Computed values

| Compound | Space group | System | Theory | Remark | Result | lab value |
|---|---|---|---|---|---|---|
| C4H6 | C2/m, No. 12 | ε_biax = -1.5% in the (001) plane | r²SCAN+D3(BJ) | doubtful | unit-cell parameter a 7.206 angstrom; cell parameter along the b axis 6.101 angstrom; c 3.996 angstrom | C4H6 (C2/m): a = 7.159, b = 6.455, c = 4.078 Å (5 K, high-resolution neutron powder diffraction, on the paper's own axes) |
| MgPt2Al | P4/mmm | -0.5% uniaxial strain along [001] | r²SCAN | - | unit-cell parameter a 2.912 angstrom; c 7.040 angstrom; ρ 12.28 g/cc; avg. NN distance rNN 2.657 angstrom; distance from magnesium to the closest atom in its first coordination shell 2.822 angstrom; maximum first-shell bond length around magnesium 2.912 angstrom | - |
| Bi3Zn2Mg2K | R-3m, No. 166 | - | r²SCAN | - | unit-cell parameter a 4.625 angstrom; c 39.05 angstrom; ρ 5.822 g/cc; avg. NN distance rNN 2.905 angstrom | - |
| B1 CdS | - | ε_biax = +1.2% in the (111) plane | HSE06 | - | unit-cell parameter a 5.484 angstrom; ρ 5.821 g/cc; avg. NN distance rNN 2.742 angstrom; distance from sulfur to the closest atom in its first coordination shell 2.742 angstrom; maximum first-shell bond length around sulfur 2.742 angstrom; lattice strain Δd/d0 of the (111) planes -1.043 % | unstrained CdS (Fm-3m): a = 5.464 Å (powder); unstrained CdS (phase not stated): density 4.82 g/cm³ (single crystal, hexagonal, class 6mm) |
| In2Sr3O6 | I4/mmm, No. 139 | - | r²SCAN | - | unit-cell parameter a 4.126 angstrom; c 20.43 angstrom; ρ 5.617 g/cc; avg. NN distance rNN 2.187 angstrom; distance from oxygen to the closest atom in its first coordination shell 2.070 angstrom; maximum first-shell bond length around oxygen 2.102 angstrom | - |
| C16H12N2O8PtS4 | P-1, No. 2 | pressure: 6 GPa | r²SCAN+D3(BJ) | - | unit-cell parameter a 7.258 angstrom; cell parameter along the b axis 7.350 angstrom; c 8.716 angstrom; ρ 2.868 g/cc; avg. NN distance rNN 1.213 angstrom; distance from platinum to the closest atom in its first coordination shell 2.273 angstrom | C16H12N2O8PtS4 (P-1): a = 7.701, b = 8.451, c = 8.682 Å (173 K, X-ray diffraction, on the paper's own axes) |
| Al2In3BP6 | P3m1, No. 156 | pressure: 3 GPa | r²SCAN | - | unit-cell parameter a 3.876 angstrom; c 19.25 angstrom; ρ 3.945 g/cc; avg. NN distance rNN 2.306 angstrom; distance from boron to the closest atom in its first coordination shell 1.927 angstrom; maximum first-shell bond length around boron 1.927 angstrom | - |
| AlGaPSb | P3m1, No. 156 | - | r²SCAN | - | unit-cell parameter a 4.101 angstrom; c 6.792 angstrom; ρ 4.187 g/cc; avg. NN distance rNN 2.454 angstrom | - |
| Sr2AuZn | P21/m | +1.5% biaxial strain in the (001) plane | r²SCAN | - | unit-cell parameter a 6.390 angstrom; cell parameter along the b axis 4.589 angstrom; c 8.921 angstrom; ρ 5.918 g/cc; avg. NN distance rNN 2.991 angstrom; distance from zinc to the closest atom in its first coordination shell 2.712 angstrom | - |
| AuAsS | Pca2_1, No. 29 | ε_biax = +3% in the (001) plane | HSE06+D3 | - | unit-cell parameter a 8.277 angstrom; cell parameter along the b axis 5.974 angstrom; c 5.593 angstrom; ρ 7.300 g/cc; avg. NN distance rNN 2.312 angstrom; distance from arsenic to the closest atom in its first coordination shell 2.263 angstrom | - |
| C14H12N2O4 | P-1, No. 2 | ε_biax = +0.8% in the (001) plane | HSE06+D3 | - | unit-cell parameter a 3.874 angstrom; cell parameter along the b axis 8.923 angstrom; c 9.543 angstrom; ρ 1.488 g/cc; avg. NN distance rNN 1.131 angstrom; distance from oxygen to the closest atom in its first coordination shell 1.050 angstrom | C14H12N2O4 (P-1): a = 3.804, b = 8.874, c = 9.876 Å (single crystal, 150 K, single-crystal diffraction, on the paper's own axes) |
| δ′-Ti2N | - | - | r²SCAN | - | unit-cell parameter a 4.135 angstrom; c 8.863 angstrom; ρ 4.811 g/cc; avg. NN distance rNN 2.052 angstrom | a = 4.14, c = 8.805 Å (α, tetragonal); Ti2N (P42/mnm): density 4.913 g/cm³ (X-ray density) |
| TaZr5Ge4 | P4/m, No. 83 | - | r²SCAN | - | unit-cell parameter a 7.083 angstrom; c 3.773 angstrom; ρ 8.136 g/cc; avg. NN distance rNN 2.688 angstrom; distance from zirconium to the closest atom in its first coordination shell 2.739 angstrom; maximum first-shell bond length around zirconium 2.899 angstrom | - |
| SnGe12Si | R3m, No. 160 | pressure: 4 GPa | r²SCAN | - | unit-cell parameter a 3.977 angstrom; c 68.28 angstrom; ρ 5.423 g/cc; avg. NN distance rNN 2.416 angstrom; distance from germanium to the closest atom in its first coordination shell 2.366 angstrom; maximum first-shell bond length around germanium 2.595 angstrom | - |
| CS2 | Cmce, No. 64 | pressure: 1 GPa | HSE06+D3 | - | unit-cell parameter a 6.200 angstrom; cell parameter along the b axis 5.323 angstrom; c 9.092 angstrom; ρ 1.685 g/cc; avg. NN distance rNN 1.541 angstrom; distance from carbon to the closest atom in its first coordination shell 1.541 angstrom | CS2 (Cmce): a = 6.344, b = 5.524, c = 8.997 Å (single crystal, 143 K, single-crystal X-ray diffraction, on the paper's own axes); CS2 (Cmce) at ambient pressure: density 1.554 g/cm³ |
| PdRuTi4 | P4/mmm, No. 123 | - | r²SCAN | - | unit-cell parameter a 3.081 angstrom; c 9.816 angstrom; ρ 7.108 g/cc; avg. NN distance rNN 2.691 angstrom | - |
| Gd2Mn2O7 | C2/m | - | PBEsol | - | unit-cell parameter a 7.149 angstrom; cell parameter along the b axis 9.026 angstrom; c 5.013 angstrom; ρ 5.618 g/cc; avg. NN distance rNN 1.856 angstrom; conventional-cell β 101.4 ° | - |
| SiBi4Se7 | P-3m1, No. 164 | - | r²SCAN+rVV10 | - | unit-cell parameter a 4.091 angstrom; c 22.77 angstrom; ρ 7.128 g/cc; avg. NN distance rNN 2.847 angstrom | - |
| MgAu3 | I4/mmm, No. 139 | - | r²SCAN | - | unit-cell parameter a 4.095 angstrom; c 8.255 angstrom; ρ 14.76 g/cc; avg. NN distance rNN 2.896 angstrom; distance from magnesium to the closest atom in its first coordination shell 2.896 angstrom; maximum first-shell bond length around magnesium 2.907 angstrom | - |
| GaAl3Ir2Zr2 | Cm, No. 8 | ε_biax = +3% in the (010) plane | r²SCAN | - | unit-cell parameter a 10.01 angstrom; cell parameter along the b axis 4.048 angstrom; c 6.860 angstrom; ρ 8.573 g/cc; avg. NN distance rNN 2.619 angstrom; distance from gallium to the closest atom in its first coordination shell 2.581 angstrom | - |
| NiPd3Ti2Ge3 | Amm2, No. 38 | - | r²SCAN | - | unit-cell parameter a 3.705 angstrom; cell parameter along the b axis 11.29 angstrom; c 6.514 angstrom; ρ 8.429 g/cc; avg. NN distance rNN 2.534 angstrom; distance from germanium to the closest atom in its first coordination shell 2.446 angstrom | - |
| Ga2Al2BAs5 | R3m | -3.6% uniaxial strain along [0001] | HSE06 | - | unit-cell parameter a 3.926 angstrom; c 46.27 angstrom; ρ 4.669 g/cc; avg. NN distance rNN 2.321 angstrom; distance from arsenic to the closest atom in its first coordination shell 2.033 angstrom; maximum first-shell bond length around arsenic 2.410 angstrom | - |
| Au2V | Cmcm, No. 63 | - | PBEsol | doubtful | unit-cell parameter a 8.486 angstrom | a = 8.482, b = 4.81, c = 4.684 Å (diffraction, on the paper's own axes) |
| Y3P2Bi | P-3m1, No. 164 | pressure: 4 GPa | r²SCAN | - | unit-cell parameter a 4.051 angstrom; c 20.51 angstrom; ρ 6.125 g/cc; avg. NN distance rNN 2.847 angstrom; distance from phosphorus to the closest atom in its first coordination shell 2.785 angstrom; maximum first-shell bond length around phosphorus 2.845 angstrom | - |
| CoCa8 | Fm-3m, No. 225 | - | r²SCAN | - | unit-cell parameter a 11.14 angstrom; ρ 1.823 g/cc; avg. NN distance rNN 2.979 angstrom; distance from calcium to the closest atom in its first coordination shell 2.704 angstrom; maximum first-shell bond length around calcium 3.940 angstrom | - |
| AcMnTeO6 | P312 | - | r²SCAN | - | unit-cell parameter a 5.237 angstrom; c 5.363 angstrom; ρ 6.591 g/cc; avg. NN distance rNN 2.005 angstrom | - |
| Mo3TaSe7Te | P3m1, No. 156 | - | rev-vdW-DF2 | - | unit-cell parameter a 3.371 angstrom; c 26.13 angstrom; ρ 7.420 g/cc; avg. NN distance rNN 2.574 angstrom | - |
| delta-UGd6O12 | - | - | PBEsol | - | unit-cell parameter a 9.999 angstrom; c 9.455 angstrom; ρ 8.357 g/cc; avg. NN distance rNN 2.182 angstrom | - |
| Sc2Si4O11 | P-1, No. 2 | - | r²SCAN+D3(BJ) | - | unit-cell parameter a 5.288 angstrom; cell parameter along the b axis 5.293 angstrom; c 9.828 angstrom; ρ 2.588 g/cc; avg. NN distance rNN 1.664 angstrom; distance from scandium to the closest atom in its first coordination shell 1.816 angstrom | - |
| C22H24S2 | P-1, No. 2 | - | HSE06+D3 | - | unit-cell parameter a 4.530 angstrom; cell parameter along the b axis 7.632 angstrom; c 13.24 angstrom; ρ 1.302 g/cc; avg. NN distance rNN 1.166 angstrom; distance from hydrogen to the closest atom in its first coordination shell 1.083 angstrom | - |
| Cu4P3Se4 | P-1, No. 2 | - | r²SCAN | - | unit-cell parameter a 6.433 angstrom; cell parameter along the b axis 7.072 angstrom; c 10.60 angstrom; ρ 4.993 g/cc; avg. NN distance rNN 2.243 angstrom | - |
| Mn2CuGe | P4/mmm | spins parallel | PBEsol | - | unit-cell parameter a 3.681 angstrom; c 3.590 angstrom; ρ 8.398 g/cc; avg. NN distance rNN 2.571 angstrom | - |